## LiCoPO4 (No. 82)
DFT-PBE results
largest local magnetic moment (spin contribution): 2.701 Bohr magnetons
experimental value: LiCoPO4 (olivine, Pnma): ordered moment = 3.35 μB (for Co)

## Na2VF6 (No. 12)
DFT-PBE results
largest local magnetic moment (spin contribution): 0.962 Bohr magnetons
relative energy E_rel (reference: P-3m1 structure): -23.55 meV atom⁻¹

## MnCo3PbGa3 (R3), -1% biaxial strain in the (0001) plane
PW91 results
largest local magnetic moment (spin contribution): 3.035 Bohr magnetons

## Fe2B2Si (No. 63)
DFT-PBE results
largest local magnetic moment (spin contribution): 1.810 Bohr magnetons

## Fe3TlTe3 (No. 176), uniaxially strained by +1% along [0001]
DFT-HSE06 results
largest local magnetic moment (spin contribution): 2.772 Bohr magnetons

## NaSrV2F11 (No. 87)
PBE+U results
largest local magnetic moment (spin contribution): 1.040 Bohr magnetons

## MnBi2Te4, sheet
DFT-PBEsol results
largest local magnetic moment (spin contribution): 4.159 Bohr magnetons

## CsNaMnH6 (No. 216)
DFT-HSE06 results
largest local magnetic moment (spin contribution): 2.394 Bohr magnetons

## BiFeTa2O8 (No. 8), uniaxially strained by +2% along [010], zero transverse strain
DFT-PBEsol results
largest local magnetic moment (spin contribution): 3.973 Bohr magnetons
strain-induced change in total energy: 5.232 meV atom⁻¹
axial stress under uniaxial loading (tensile positive): 6.927 GPa

## MgMnTe2 (No. 115)
revPBE results
remark: not the ground state
largest local magnetic moment (spin contribution): 4.724 Bohr magnetons

## Na2FeO3 (No. 36), biaxially strained by +0.5% in the (001) plane
PW91 results
largest local magnetic moment (spin contribution): 2.654 Bohr magnetons

## NiIBr, sheet, biaxial strain ε_∥ = +2%
DFT-PBE results
largest local magnetic moment (spin contribution): 1.345 Bohr magnetons
strain-induced change in total energy: 5.847 meV atom⁻¹
mean normal membrane stress (tension positive): 1.034 N/m